Computed values

Compound, Space group, Case, Method, Remark, Phonon-limited resistivity at 300 K [μΩ cm], observed
MgRh2CuB, "P4/mmm, #123", -, DFT (r2SCAN), -, 24.6, -
La2Co2I, "P-6m2, #187", -, DFT-PBEsol, -, 105.9, -
Ti2Ru5Ir, "Amm2, #38", -, DFT-PBEsol, -, 47.6, -
Ru2GeGa, "P4/mmm, #123", -, DFT-PBEsol, -, 12.4, -
SrRh2Ge2, I4/mmm, -, DFT (r2SCAN), -, 15.4, -
L12 PdCu3, -, -, DFT (r2SCAN), -, 2.8, -
Hf4ZnCu, "P4/mmm, #123", -, DFT (r2SCAN), -, 42.9, -
LaYAuGe, "Amm2, #38", -, DFT-PBEsol, -, 75.9, -
LaRu2Si2B, P4/mmm, -, DFT-PBEsol, -, 25.2, -
WC-type NbN, -, -, DFT-PBEsol, doubtful, 30.6, NbN (phase not stated): resistivity = 78 μΩ cm
LaCuGa6, "P4/mmm, #123", keeping the LaAgGa6 lattice, DFT-PBEsol, -, 19.9, -
TiV2RuN2, "Imm2, #44", -, DFT-PBEsol, doubtful, 94.1, -
IrCuGaAl, "Cmme, #67", -, DFT (r2SCAN), -, 22.9, -
ZrTa5Pt2, P-4m2, -, DFT (r2SCAN), -, 112.2, -
In2NAs, R3m, on the lattice of In2NP, DFT-PBEsol, doubtful, 95.1, -
TiVGe2Si2, "F222, #22", -, DFT (r2SCAN), -, 16.5, -
VNbMo6, "Amm2, #38", -, DFT-PBEsol, -, 5.1, -
ScTiB4, "P6/mmm, #191", superlattice with 1/1 periodicity, DFT-PBEsol, doubtful: two programs disagree under PBEsol, 6.5, -
SrPd2Si2, "I4/mmm, #139", -, DFT-PBEsol, -, 22.1, -
Heusler YPd2Sn, -, under 5 GPa, DFT-PBEsol, -, 73.9, "YPd2Sn (Fm-3m) at ambient pressure: resistivity = 70.45 μΩ cm (polycrystal, 300 K, ac van der Pauw four-probe)"
PdCuAl2, "Fm-3m, #225", -, DFT-PBEsol, -, 7.5, -
ordered TaW0.5Mo0.5, "P4/mmm, #123", -, DFT-PBEsol, -, 4.8, -
Li2RuIn, F-43m, -, DFT (r2SCAN), -, 13.9, -
Ca2Zn2SiGe, P-6m2, -, DFT-PBEsol, doubtful, 76.1, -